Calculated properties

Calculations on CsLaNb2O7 [No. 123] with r2SCANh yield a computed electronic band gap of 2.91 eV.
With r2SCAN+rVV10, we obtain for Ti2N2BrF [No. 2] a computed electronic band gap of 0.93 eV.
With HSE, we obtain for BeAl2Te4 [No. 82] a computed electronic band gap of 2.41 eV.
Calculations on Ba5Ni2Pb [I4/mcm] with r²SCAN yield a computed electronic band gap of 0.00 eV.
With r2SCAN+rVV10, we obtain for Bi3Se4Br [No. 12] a computed electronic band gap of 1.29 eV.
Calculations on CeNi3Te6 [No. 148] with r²SCAN yield a computed electronic band gap of 0.00 eV.
With r²SCAN, we obtain for AcCoO3 [R-3c] a computed electronic band gap of 0.00 eV.
Calculations on TbCu3S3 [No. 148] with HSE (remark: 4f levels left out) yield a computed electronic band gap of 2.29 eV. Experimentally, TbCu3S3 (trigonal, P-3) has a band gap of 1.62 eV (conductivity).
Calculations on Tl4GdTe3 [No. 140] with r²SCAN yield a computed electronic band gap of 0.00 eV.
Calculations on NaCuCdS2 [No. 156] with r²SCAN yield a computed electronic band gap of 0.44 eV.
With r2SCAN+U, we obtain for Ba2FeTaO6 [No. 123] a computed electronic band gap of 0.98 eV.
With PBE0, we obtain for matlockite-type PbBrF a computed electronic band gap of 4.25 eV.
Calculations on InBr [No. 63] with r2SCAN+U yield a computed electronic band gap of 1.28 eV. Experiment gives it a band gap of 2.13 eV (an indirect exciton gap, at 2 K, by wavelength-modulated absorption, on a single crystal).
With HSE, we obtain for SrCaAsCl [No. 166] a computed electronic band gap of 1.84 eV.
Calculations on Ba6Tm2S9 [No. 163] with r²SCAN (remark: 4f levels left out) yield a computed electronic band gap of 2.32 eV.
With r2SCAN+U, we obtain for NaCrTcO4 [No. 36] a computed electronic band gap of 1.26 eV.
With r²SCAN, we obtain for BaGaGeH [No. 156] a computed electronic band gap of 0.56 eV.
Calculations on AgAuS2 [No. 131] with HSE yield a computed electronic band gap of 0.34 eV.
Calculations on NiCo2O2(BO3) [No. 10] with r²SCAN yield a computed electronic band gap of 0.20 eV.
With r2SCAN+rVV10, we obtain for Rb2ZrF6 [P-3m1] a computed electronic band gap of 7.58 eV.
Calculations on RbCrO3F [No. 9] with HSE yield a computed electronic band gap of 4.34 eV.
Calculations on RbLiF2 [No. 15] with GGA-PBE yield a computed electronic band gap of 6.18 eV.
With HSE, we obtain for chalcopyrite LiInS2 a computed electronic band gap of 3.30 eV. Experimentally, LiInS2 (orthorhombic wurtzite-type (beta-NaFeO2 type), Pna21) has a band gap of 3.57 eV (single crystal, 300 K, optical absorption edge).
Calculations on RbBi [P212121] with HSE06+D3 yield a computed electronic band gap of 0.95 eV.